orthorhombic WRh₂Ni [Amm2, #38] by r²SCAN => volume 13.3 Å3/atom
tetragonal HfInN₂ [P4/nmm, #129], 4 + 4 superlattice by r²SCAN => volume 12.3 Å3/atom
tetragonal FeRuPt [I4mm, #107] by r²SCAN (remark: not the ground state; doubtful) => volume 13.7 Å3/atom
tetragonal MoW [P4/mmm, #123], 3 + 3 superlattice by r²SCAN => volume 15.8 Å3/atom
monoclinic Co₂SiGe [Pm, #6], 4 + 4 superlattice by PET-OMat-S (machine-learned potential) => volume 12.6 Å3/atom
Ba4Sb2Sn2AsP [Pm], 1 + 1 superlattice by SevenNet-0 (machine-learned potential) => volume 39.5 Å3/atom
PNCl2 [Cmc21] by rev-vdW-DF2 => volume 22.7 Å3/atom [lab value: PNCl2 (Pnma): volume = 23.65 Å³/atom (diffraction)]
Cs3RbSn4Bi2Sb2 [Pm], 2 + 2 superlattice by GGA-PBEsol => volume 40.7 Å3/atom
orthorhombic Sc₃TiNiPt [Pmma, #51], 2 + 2 superlattice by MACE-MPA-0 (machine-learned potential) => volume 18.0 Å3/atom
tetragonal NdYGa₄Sb₂ [P4/mmm, #123], 1 + 1 superlattice by SevenNet-l3i5 (machine-learned potential) => volume 23.3 Å3/atom
trigonal CdHgTe₂ [P3m1, #156], 1 + 1 superlattice by PET-OMat-S+D3(BJ) (machine-learned potential) => volume 34.9 Å3/atom
hcp Ni [P6₃/mmc, #194] by EAM (force field) => volume 10.9 Å3/atom [lab value: Ni (Fm-3m): volume = 10.94 Å³/atom (293 K, diffraction)]